DFT results

We ran r²SCAN on Sn2Te3 (R-3m) and found that its density of states N(E) averaged over approximately EF ± 0.4 eV is 0.473 states/eV per atom.
We ran HSE06 on Cd substituting for Ga (Cd_Ga) (site 1 of 2) in Zn3Ga2Ge3N8 (Cmm2) (substituted fraction x = 1/4) (remark: doubtful: it includes the strain energy of another functional's geometry) and found that its substitution energy is 3.52 eV.
When a V2In(110) slab (I4/mmm) (6.7 Å thick layer) is calculated with PBEsol, the workfunction is 4.48 eV.
We ran HSE06 on a GaBAs2(11-20) slab (P3m1) (14.6 Å thick layer) and found that its calculated bandgap is 0.61 eV.
We ran r²SCAN on Ge substituting for Ga (Ge_Ga) (site 3 of 5) in Ga5Al3N7P (P3m1) (substituted fraction x = 1/15) and found that its unit-cell edge length a is 3.243 Å, its unit-cell edge length c is 21.28 Å, its ⟨dNN⟩ (dopant site, 4-fold coordination) is 1.918 Å and its lattice volume change on a per-atom basis is 0.692 %.
When the neutral Br self-interstitial (Br_i) in WCl3Br (Immm) (30-atom cell, chemical potentials of the pure elements) is calculated with PET-OMat-S+D3(BJ) (machine-learned potential), the formation enthalpy is 0.88 eV.
We ran HSE06 on a (100) film of Ta4N5 (about 14 Å thick) and found that its density of states N(E) averaged over approximately EF ± 0.2 eV is 0.219 states/eV per atom.
We ran HSE06 on the neutral Ta vacancy (V_Ta) in HfTaAl4 (F-43m) (24-atom cell, chemical potentials of the pure elements) (remark: doubtful: it includes the strain energy of another functional's geometry) and found that its formation enthalpy is 2.78 eV.
We ran PBEsol on the (100) surface of CaPdCuGa2 (I-4m2) (6.4 Å film) (remark: doubtful) and found that its density of states N(E) averaged over approximately EF ± 0.2 eV is 0.511 states/eV per atom.
We ran LDA on Cu substituting for Pt (Cu_Pt) in Mg6PtGa2 (P-62m) (with 16.7% copper) and found that its density of states N(E) averaged over approximately EF ± 0.4 eV is 0.348 states/eV per atom.
We ran optPBE-vdW on ZrTi2Pd3GeSi2 (Cm) (remark: doubtful: it includes the strain energy of another functional's geometry) and found that its E_form is -0.63 eV/atom.
When Ta4Pt (P-1) is calculated with PET-MAD-S 1.6 (machine-learned potential), the mean atomic volume is 17.4 Å3/atom.
When an ordered CrTa0.5Nb0.5C2(11-20) slab (R-3m) (7.7 Å thick layer) is calculated with HISS, the calculated bandgap is 0.00 eV.
When Pt3Ni4Al7 (P4/mmm) is calculated with PBEsol+DMFT, the largest long-lived d-shell local moment in the paramagnetic state is 0.040 Bohr magnetons and the max. instantaneous d moment is 0.924 Bohr magnetons.
We ran PBEsol on a NbPd(110) slab (P4/mmm) (5.9 Å thick layer) and found that its workfunction is 4.39 eV.
We ran DD-RSH-CAM on ordered ZnGe0.5Si0.5N2 (I-4) and found that its calculated maximum bandgap in the neighbourhood of the Fermi energy is 4.584 eV and its calculated HOMO-LUMO energy gap ΔEHL is 4.584 eV.
We ran PBEsol on purple plague (gold dialuminide) and found that its density of states N(E) averaged over approximately EF ± 0.4 eV is 0.297 states/eV per atom.
We ran PBEsol on SrLaCu2Sb2 (P-3m1) (remark: without LO-TO splitting) and found that its maximum zone-center phonon frequency (no LO-TO splitting) is 206 1/cm.
When the neutral I vacancy (V_I) (next to 4 Na and 2 Rb) in ordered Rb0.2Na0.8I (C2/m) (supercell size: 30 atoms) is calculated with PBEsol (remark: doubtful: the moment doesn't fit the electron count, so bands are partly filled on this k-mesh), the net spin magnetization integrated over the cell is 0.751 Bohr magnetons and the maximum site-projected spin moment is 0.029 Bohr magnetons.
When neutral antisite Cu on the Al sublattice (Cu_Al) in RhPdCuAl (F-43m) (32-atom cell, chemical potentials of the pure elements) is calculated with HSE06 (remark: doubtful: it includes the strain energy of another functional's geometry), the formation enthalpy is 3.08 eV.
We ran r²SCAN on a (10-10)-oriented slab of YNi2Ge (thickness: approx. 10 Å, indexing: ordered cell, substitution: Au for outermost Ni) and found that its density of states N(E) averaged over approximately EF ± 0.2 eV is 0.594 states/eV per atom.
When CaIrO4 (C2/c) is calculated with optPBE-vdW, the calculated bandgap is 0.00 eV.
We ran PBEsol on Pt5PdCu4 (P4/mmm) (remark: without LO-TO splitting) and found that its maximum zone-center phonon frequency (no LO-TO splitting) is 240 1/cm.
We ran EV93 on Pb substituting for Zn (Pb_Zn) in wurtzite zinc telluride (P63mc) (substituted fraction x = 1/18) and found that its calculated maximum bandgap in the neighbourhood of the Fermi energy is 1.204 eV and its calculated HOMO-LUMO energy gap ΔEHL is 1.204 eV. Experimentally, ZnTe (P63mc) has a band gap of 2.3 eV (nanostructure, micro-photoluminescence of single nanowires at room temperature).
When Fe5Ni (P-1) is calculated with PBEsol (remark: doubtful: it relaxed to a cell whose proportions differ from the given one's by over 8%), the density of states N(E) averaged over approximately EF ± 0.4 eV is 1.021 states/eV per atom, the spin polarisation of the electronic states near the Fermi level is -24.28 %, the Hill shear modulus is 73.86 GPa, the Young's modulus (Voigt–Reuss–Hill average) is 195.1 GPa, the maximum site-projected spin moment is 2.538 Bohr magnetons and the Hill-averaged Poisson ratio is 0.321.
When a Fr2MoOCl5(100) slab (I4mm) (3.6 Å thick layer) is calculated with PBEsol, the VBM depth below vacuum is 5.13 eV.
We ran HSE06 on an ordered Ge0.75Si0.25(010) slab (Pmm2) (hydrogen-terminated film, 19.5 Å thick) and found that its calculated minimum direct band gap is 0.845 eV.
When the neutral Au vacancy (V_Au) in Pt9AuCu2 (P4/mmm) (supercell size: 48 atoms) is calculated with PBEsol, the density of states N(E) averaged over approximately EF ± 0.4 eV is 0.914 states/eV per atom.
We ran HSE06 on neutral antisite Co on the Fe sublattice (Co_Fe) in Ta2Fe3Co (R-3m) (24-atom cell, chemical potentials of the pure elements) (remark: doubtful: it includes the strain energy of another functional's geometry) and found that its formation enthalpy is -0.20 eV.
When a CuBiO3(001) slab (P21/c) (16.7 Å thick layer) is calculated with HSE06, the VBM depth below vacuum is 6.26 eV.
When a Mg2Ir2Si(100) slab (P4/mbm) (9.1 Å thick layer) is calculated with HSE06, the workfunction is 4.00 eV.
When La5Ta2O12 (C2/m) is calculated with r²SCAN, the density is 6.998 g cm⁻³, the average nearest-neighbor distance is 2.204 Å, the unit-cell edge length a is 13.00 Å, the lattice constant b is 6.098 Å, the unit-cell edge length c is 7.827 Å and the lattice parameter β (conventional cell) is 107.3 degrees.